W2MoS6 [Cm], sheet, 3 layers by rVV10 => average nearest-neighbor distance 2.436 Å, thickness between the outermost atoms 15.62 Å, average interlayer distance d 6.228 Å
Cs7K5In2As6 [Pm] by PET-OMat-S (machine-learned potential) => compression modulus 9 GPa
Br<sub>8</sub>CoZn<sub>3</sub>, sheet by PET-OMat-S (machine-learned potential) => formation energy -0.83 eV/atom
Cd<sub>2</sub>O<sub>4</sub>Sn (010) [Pbam, no. 55], 5.0 Å thick film by LDA => E<sub>surf</sub> 1.34 J m⁻²
CaF<sub>6</sub>Sr<sub>2</sub> (11-20) [P-3m1, no. 164], 3.9 Å thick film by LDA => theoretical band-gap energy 6.02 eV
ordered Hf<sub>0.5</sub>Ti<sub>0.5</sub>Si [Pmn2<sub>1</sub>, no. 31] by rSCAN => D(E) averaged from about 0.2 eV below to about 0.2 eV above E<sub>F</sub> 0.239 states/eV per atom
GeLi<sub>4</sub>O<sub>4</sub> [Cmcm, no. 63] by PBE => volume 9.9 Å³/atom; vs measured: volume = 9.60 Å³/atom (diffraction)
Au<sub>2</sub>Cu<sub>3</sub> (001) [C2/m, no. 12], 5.6 Å thick film by PW91 (remark: doubtful: it includes the strain energy of another functional's geometry) => E<sub>surf</sub> 1.45 J m⁻²; vs measured: Cu0.6Au0.4 (alloy): mean surface energy = 0.93 J/m² (1123 K)
Hg<sub>3</sub>SeTe<sub>2</sub> (100) [I-4m2, no. 119], 6.8 Å thick film by PBE => E<sub>vac</sub> − E<sub>VBM</sub> 4.90 eV
CaMg4O5 [R-3m], neutral Ca vacancy, 40-atom cell by LDA (remark: doubtful: the moment doesn't fit the electron count, so bands are partly filled on this k-mesh) => net magnetic moment of the simulation cell (spin only) 1.854 μB, max. atomic spin moment m<sub>s</sub> 0.202 μB
AlB<sub>2</sub>N<sub>3</sub> (100) [Imm2, no. 44], 4.1 Å thick film by PBE => average nearest-neighbor distance 1.554 Å, geometric slab thickness excluding atomic radii 2.862 Å, shortest interatomic contact 1.455 Å
tolbachite (Cl<sub>2</sub>Cu) [C2/m, no. 12] by r2SCAN+D3(BJ) (remark: doubtful: a missing or small moment may come from starting with too little spin, or none) => average interlayer distance d 5.594 Å
FeNi<sub>2</sub>O<sub>4</sub> [Fd-3m, no. 227] by PET-OMat-S (machine-learned potential) => volume 10.4 Å³/atom
HfO<sub>4</sub>W (010) [Pmmm, no. 47], 10.3 Å thick film by PBEsol => work function 3.22 eV
Ir<sub>2</sub>Pd [I4/mmm, no. 139], Ni at the Ir position, biaxial ε<sub>∥</sub> = -0.8% on (001), doping level 1/18 by PBEsol => substitution energy E<sub>sub</sub> 0.01 eV
BInP<sub>2</sub> [P-4m2, no. 115], Al at the B position, site fraction 1/8 by PET-OMat-S+D3(BJ) (machine-learned potential) => substitution energy E<sub>sub</sub> -1.79 eV
CLi [Immm, no. 71] by PBEsol => volume 11.6 Å³/atom; vs measured: volume = 11.99 Å³/atom (diffraction)
HfS<sub>2</sub>Se<sub>2</sub>Zr [Cm, no. 8] by PBE+D3(BJ) => theoretical lowest direct band-gap energy E<sub>dir</sub> 0.449 eV
ordered FeGe<sub>0.5</sub>Si<sub>0.5</sub> (010) [Pmn2<sub>1</sub>, no. 31], 11.0 Å thick film by PBEsol => D(E) averaged from about 0.2 eV below to about 0.2 eV above E<sub>F</sub> 0.706 states/eV per atom, degree of spin polarisation around E<sub>F</sub> -31.86 %, max. atomic spin moment m<sub>s</sub> 2.031 μB
AlN<sub>2</sub>Y (11-20) [P3m1, no. 156], 6.9 Å thick film by PBEsol => theoretical band-gap energy 1.66 eV
Fe<sub>5</sub>Ni (11-20) [R-3m, no. 166], 3.9 Å thick film by PBE => average nearest-neighbor distance 2.343 Å, geometric slab thickness excluding atomic radii 2.130 Å, shortest interatomic contact 2.334 Å
Zn3Al2O6 [Cm] by HSE06 => theoretical band-gap energy 3.31 eV
alpha-Ti [P63/mmc] by PBE => D(E) averaged from about 0.4 eV below to about 0.4 eV above E<sub>F</sub> 1.254 states/eV per atom, Drude ħω_p (rms average over x, y and z) 3.808 eV, ω<sub>p</sub> (basal plane) 3.778 eV, bare c-axis plasma frequency ω<sub>p</sub>,c 3.868 eV, orientationally averaged ρλ figure of merit 11.73 10⁻¹⁶ Ω m², resistivity–mean free path product in the basal plane 12.68 10⁻¹⁶ Ω m²; vs measured: plasma energy = 2.52 eV (Drude fit by eye to infrared optical constants)
WZ AsGa (10-10), 10.6 Å thick film by HSE06@PBE => theoretical lowest direct band-gap energy E<sub>dir</sub> 1.419 eV; vs measured: bulk AsGa (zincblende, F-43m): band gap = 1.42 eV (297 K, earlier measurement quoted from literature)
hcp Cu [P63/mmc], (0001) surface, 10.6 Å film by rSCAN => work function 4.87 eV; vs measured: Cu (Fm-3m): work function = 4.48 eV (clean surface)
ordered Ga<sub>0.5</sub>Al<sub>0.5</sub>N [P3m1, no. 156] by HSE06 => theoretical widest gap in the density of states around E<sub>F</sub> 4.050 eV, theoretical HOMO-LUMO energy gap ΔE<sub>HL</sub> 4.050 eV
BaSrHfTiO6 [Pmmm] by SevenNet-0+D3(BJ) (machine-learned potential) => Θ<sub>D</sub> (elastic) 530.9 K
ordered W<sub>0.5</sub>Mo<sub>0.5</sub>O<sub>3</sub> [Pmc2<sub>1</sub>, no. 26] by PBE => harmonic mean of the directional hole effective masses 1.820 m_0
Sn4GeC3 [P-43m] by PBE => theoretical HOMO-LUMO energy gap ΔE<sub>HL</sub> 0.000 eV
ordered Ge<sub>0.3</sub>Si<sub>0.7</sub> [Cm, no. 8], neutral Si monovacancy (site 2 of 7), Si-rich environment, 30 atoms per supercell by PBE => formation enthalpy 3.41 eV
LuNi2B2C [I4/mmm], (100) surface, 3.4 Å film by r2SCAN => D(E) averaged from about 0.2 eV below to about 0.2 eV above E<sub>F</sub> 0.487 states/eV per atom
Al2NP [P3m1], (11-20) surface, 7.0 Å film by r2SCAN => EA 3.57 eV